Calculated properties

Compound & Symmetry & Case & Method & Average volume per atom [Å3/atom] & experiment \\
\hline
Ga4PSb3 & Amm2, orthorhombic & - & PBEsol & 26 & - \\
Ir3InAl2 & P4/mmm & - & PET-OMat-S (machine-learned potential) & 15 & - \\
fluorite-type LaH2 & Fm-3m & +3% biaxial strain in the (110) plane & r2SCAN & 16 & unstrained LaH2 (Fm-3m): volume = 15.17 Å³/atom (diffraction) \\
Mg3Cu2In & P4/mmm, tetragonal & - & MACE-MPA-0 (machine-learned potential) & 18 & - \\